DFT results

- trigonal Zn2STe (P3m1, trigonal), at 1 GPa: HSE06@PBE calculated smallest direct gap 1.041 eV
- MgCNi3 (Pm-3m), at 6 GPa: PBE lattice constant a 3.779 Å, density 6.536 g/cm³, mean distance to the nearest neighbour 2.046 Å, shortest distance from Ni to its first shell of neighbours 1.889 Å, longest distance from Ni to its first shell of neighbours 1.889 Å, change in volume -3.165 % [measured: MgCNi3 (Pm-3m) at ambient pressure: a = 3.812 Å (powder)]
- PtNi3SnSi (P3m1): SevenNet-l3i5 (machine-learned potential) lowest optical phonon at the zone centre (negative if imaginary) 17.25 cm⁻¹
- rhombohedral magnesium cadmium oxide (MgCd4O5) (R-3m, rhombohedral): PBE formation energy -1.32 eV/atom